Experiment gives unstrained GaN (F-43m) a highest zone-centre phonon of 552 cm⁻¹. When B1 GaN (-1.5% isotropic strain within the (001) plane) is calculated with SevenNet-0+D3(BJ) (machine-learned potential) (remark: without LO-TO splitting), the highest optical phonon frequency at Γ is 271 cm^-1.